DFT results

Ag4SiGeS6 in P1, triclinic, [100] axis strained uniaxially by +2%
functional: TASK
calculated band gap: 1.74 eV

Mg2HfGeO6 in R3, +2.4% uniaxial strain along [0001]
functional: HSE
calculated band gap: 5.81 eV

Ti5S4Se6 in C2/m, monoclinic, C2/m ordered phase, 53% dissimilar pairs
functional: vdW-DF-C09
calculated band gap: 0.00 eV

Ba3Ga2O6 in I4/mmm
functional: SCAN
calculated band gap: 1.27 eV

NiPd2MnFe4 in P4/mmm, tetragonal
functional: PBEsol+DMFT
calculated band gap: 0.00 eV

MnCo in Pnma
functional: optB88-vdW
calculated band gap: 0.00 eV

InGa2PAs2 in P3m1, trigonal, (0001) in-plane biaxial strain of +3%, no out-of-plane cell relaxation
functional: N12-SX
calculated band gap: 0.78 eV

ZrSn2S4Te2 in P-3m1, trigonal, at 4 GPa
functional: LDA
calculated band gap: 0.00 eV

C28H18N2O2 in P21/c, at 6 GPa
functional: rev-vdW-DF2
calculated band gap: 0.00 eV
lab value: C28H18N2O2 (P21/c): optical gap = 1.7 eV (film, UV-vis absorption edge)

K7RbO4 in Imm2, orthorhombic
functional: HSE
calculated band gap: 1.77 eV

Ta2PbBaO6 in P4/mmm, tetragonal, (001) biaxial strain, ε = -1%
functional: r²SCAN
calculated band gap: 0.00 eV

ZrW2AlC2 in P63/mmc
functional: HSE
calculated band gap: 0.00 eV

CrBa3N3 in Cmcm, orthorhombic
functional: LDA
calculated band gap: 0.00 eV

WCa2O4 in I4/mmm, tetragonal
functional: HSE
calculated band gap: 0.00 eV

Ti4Mn2Rh4Au2Al3Ga in Fmm2, +1.5% uniaxial strain along [010]
functional: HSE
calculated band gap: 0.00 eV

PtTi3O in Pm-3m, cubic
functional: r²SCAN
calculated band gap: 0.00 eV

Mn2NbZr in I41/amd, tetragonal, ferromagnetic (001) planes stacked antiferromagnetically
functional: r²SCAN
calculated band gap: 0.00 eV

chalcopyrite copper aluminium diselenide in I-42d, tetragonal, (100) biaxial strain, ε = +3%
functional: HSE
calculated band gap: 2.19 eV
lab value: unstrained CuAlSe2 (chalcopyrite, I-42d): band gap = 2.71 eV

Hg2Au2Ca3Sb4 in P-3m1, trigonal
functional: CAM-B3LYP
calculated band gap: 1.42 eV

SnPd2Ag3 in C2, monoclinic
functional: HSE
calculated band gap: 0.00 eV

CaIrO3-type magnesium metasilicate
functional: DD-RSH-CAM
calculated band gap: 8.97 eV
lab value: MgSiO3 (enstatite, Pbca): band gap = 8.8 eV (300 K, normal-incidence specular reflectance)

HgAgLiSiSe4 in Pc, monoclinic
functional: M11
calculated band gap: 6.01 eV

NbZr3Se8 in P-6m2, hexagonal
functional: GFN1-xTB (tight binding)
remark: doubtful: it relaxed to a cell whose proportions differ from the given one's by over 8%
calculated band gap: 0.00 eV

RuCrMo2N4 in P-3m1, trigonal, P-3m1 ordered phase, 18% dissimilar pairs
functional: r2SCAN+rVV10
calculated band gap: 0.00 eV